Simulation summary

1. Ni₃Ag [#221]: r2SCAN net moment 0.43 μB per atom
2. Ta₄Pt₅Pd [#123], at the lattice parameters of V₄Pt₅Pd: MS1 density of states within about 0.2 eV of the Fermi level 0.526 states/eV per atom
3. Cu₂NiMoO₆ [#146]: PBEsol+SOC density of states within about 0.2 eV of the Fermi level 0.581 states/eV per atom, largest spin moment on one atom 1.409 μB, largest orbital moment on one atom, in size 0.108 μB
4. rutile RuO₂, +1% biaxial strain parallel to (110): MS-B86bl volume 10.7 Å³ per atom [expt.: unstrained RuO2 (P42/mnm): volume 10.45 Å³/atom (diffraction)]
5. Zr₂IClBr₄ [#8], Cm-ordered, unlike-pair fraction 67%: vdW-DF-cx (remark: doubtful: it includes the strain energy of another functional's geometry) energy of formation -1.76 eV per atom
6. Ba₅Sb₂OS [#123]: MACE-MPA-0 (machine-learned potential) volume 37.4 Å³ per atom
7. MgO [P3m1]: r2SCAN calculated smallest direct gap 4.314 eV [expt.: MgO (Fm-3m): band gap 7.8 eV]
8. Ti4IrNi3 [R-3m], -0.8% biaxial strain in the (0001) plane: HSE06 density of states within about 0.2 eV of the Fermi level 0.703 states/eV per atom, energy relative to the unstrained cell 1.243 meV/atom, mean in-plane stress, positive in tension -1.953 GPa